Within rev-vdW-DF2, VF5 (vanadium(V) fluoride) (Pnma) (remark: not checked against measurements; has imaginary modes) is found to have a formation energy of -2.78 eV per atom. Measurements on VF5 (Pnma) find a formation enthalpy of -1481 kJ/mol, or -2.558 eV/atom (orthorhombic).
Within optB88-vdW//rev-vdW-DF2, Pd6P (P21/c) (remark: not checked against measurements; counts from a falsely ferromagnetic state of an element) is found to have a formation energy (from solid Pd and black phosphorus) of -0.28 eV per atom.
Within RPBE//rev-vdW-DF2, FeB-type titanium monosilicide is found to have a formation energy of -0.74 eV per atom. In experiments on it, the formation enthalpy is -39.2 kcal/mol (298 K).
Ni3Si (trinickel silicide) (Pm-3m) was studied in PBEsol on rescaled r2SCAN geometries, where its formation energy equals -0.53 eV per atom. In the lab, it shows a formation enthalpy of -0.386 eV/atom (298 K).
Within RPA@PBEsol//rev-vdW-DF2, B2 RhAl (Pm-3m) (remark: not checked against measurements) is found to have a formation energy of -1.12 eV per atom. Experimentally, it has a formation enthalpy of -212.7 kJ/mol (powder, direct synthesis calorimetry).
alpha-MoSi2 (I4/mmm) was studied in RPBE//rev-vdW-DF2, where its formation energy equals -0.47 eV per atom. Experimentally, it has a formation enthalpy of -131.8 kJ/mol, or -0.4553 eV/atom (tetragonal, 298 K).
Within RPBE//rev-vdW-DF2, Pd8Al21 (I41/a) (remark: counts from a falsely ferromagnetic state of an element) is found to have a formation energy of -0.54 eV per atom.
Within optB86b-vdW on r2SCAN geometries, Ta2AlC (P63/mmc) is found to have a formation energy (against diamond) of -0.57 eV per atom.
ε-TiH2 (I4/mmm) was studied in RPBE//rev-vdW-DF2 (remark: not checked against measurements), where its formation energy equals -0.40 eV per atom. In the lab, it shows a formation enthalpy of -144 kJ/mol, or -0.499 eV per atom (the most negative of five values that differ by 15%).
Within RPBE//rev-vdW-DF2, ZrCl3 (P63/mcm) (remark: not checked against measurements; has imaginary modes; open d shells are described poorly without a U) is found to have a formation energy of -1.70 eV per atom. Measurements on ZrCl3 (phase not stated) find a formation enthalpy of -179 kcal/mol, or -1.94 eV/atom (single crystal, 298.15 K).
Within r2SCAN+rVV10//rev-vdW-DF2, Rh2P (dirhodium phosphide) (Fm-3m) (remark: not checked against measurements) is found to have a formation energy (from solid Rh and black phosphorus) of -0.84 eV per atom.
brookite TiO2 (Pbca) was studied in RPBE//rev-vdW-DF2 (remark: not checked against measurements), where its formation energy equals -2.85 eV per atom. Measurements on it find a formation enthalpy of -941.8 kJ/mol, or -3.254 eV/atom (brookite, 298 K).
Within r2SCAN+rVV10//rev-vdW-DF2, anti-CdI2-type dititanium monoxide (remark: not checked against measurements) is found to have a formation energy of -2.04 eV per atom.
Within rev-vdW-DF2, AlB2-type HfB2 (P6/mmm) (remark: not checked against measurements) is found to have a formation energy of -1.03 eV per atom. Experimentally, HfB2 (P6/mmm) has a formation enthalpy of -80 kcal/mol (298 K).
Ru2Si (Pnma) was studied in r2SCAN+rVV10//rev-vdW-DF2, where its formation energy equals -0.41 eV per atom.
Within optB88-vdW//rev-vdW-DF2, Ni2P (P-62m) (remark: not checked against measurements) is found to have a formation energy (from solid Ni and black phosphorus) of -0.43 eV per atom.
Within rev-vdW-DF2, tetragonal pentamolybdenum trisilicide (I4/mcm) is found to have a formation energy of -0.37 eV per atom. In the lab, it shows a formation enthalpy of -74.1 kcal/mol (298 K).
Within RPBE//rev-vdW-DF2, Ti7Cl16 (Pnnm) (remark: not checked against measurements; open d shells are described poorly without a U) is found to have a formation energy of -1.44 eV per atom.
orthorhombic dicobalt phosphide was studied in r2SCAN+rVV10//rev-vdW-DF2 (remark: not checked against measurements), where its formation energy (from solid Co and black phosphorus) equals -0.43 eV per atom.
Within optB88-vdW//rev-vdW-DF2, CuH (cuprous hydride) (P63mc) (remark: not checked against measurements) is found to have a formation energy of 0.14 eV per atom. Experiment gives CuH (P63mc) a formation enthalpy of 5.1 kcal/mol (298 K).
VF4 (P21/c) was studied in RPBE//rev-vdW-DF2 (remark: not checked against measurements; has imaginary modes; open d shells are described poorly without a U), where its formation energy equals -2.71 eV per atom. As measured, VF4 (P21/c) has a formation enthalpy of -335.4 kcal/mol (298 K).
Within RPBE//rev-vdW-DF2, AlB2-type TaB2 (P6/mmm) (remark: not checked against measurements) is found to have a formation energy of -0.63 eV per atom. As measured, it has a formation enthalpy of -209.2 kJ/mol (hexagonal, 298 K).
Within rev-vdW-DF2, Ir3Si (I4/mcm) is found to have a formation energy of -0.35 eV per atom. As measured, it has a formation enthalpy of -36.7 kcal/mol (298 K).
RuZn3 (I4/mmm) was studied in optB88-vdW//rev-vdW-DF2 (remark: not checked against measurements), where its formation energy equals -0.13 eV per atom.
Within RPBE//rev-vdW-DF2, α-ditantalum carbide (P-3m1) (remark: not checked against measurements) is found to have a formation energy of -0.61 eV per atom. Experiment gives it a formation enthalpy of -213.4 kJ/mol, or -0.7372 eV/atom (hexagonal, 298 K).
Ti3P (P42/n) was studied in optB88-vdW//rev-vdW-DF2 (remark: not checked against measurements), where its formation energy (from solid Ti and black phosphorus) equals -0.86 eV per atom.
Within rev-vdW-DF2, NbP (niobium monophosphide) (I41md) (remark: not checked against measurements) is found to have a formation energy (from solid Nb and black phosphorus) of -1.04 eV per atom.
ZrC (zirconium(IV) carbide) (Fm-3m) was studied in PBEsol on rescaled r2SCAN geometries, where its formation energy equals -0.93 eV per atom. As measured, ZrC (Fm-3m) has a formation enthalpy of -48.5 kcal/mol (298 K).
Within rev-vdW-DF2, Pd3Si (Pnma) (remark: counts from a falsely ferromagnetic state of an element) is found to have a formation energy of -0.58 eV per atom. As measured, it has a formation enthalpy of -253 kJ/mol (298 K).
Ir2Si (Pnma) was studied in r2SCAN+rVV10//rev-vdW-DF2, where its formation energy equals -0.49 eV per atom.
TiC (Fm-3m) was studied in PBEsol on r2SCAN geometries, where its formation energy (against diamond) equals -0.93 eV per atom.
V4Al23 (P63/mmc) was studied in r2SCAN+rVV10//rev-vdW-DF2, where its formation energy equals -0.18 eV per atom.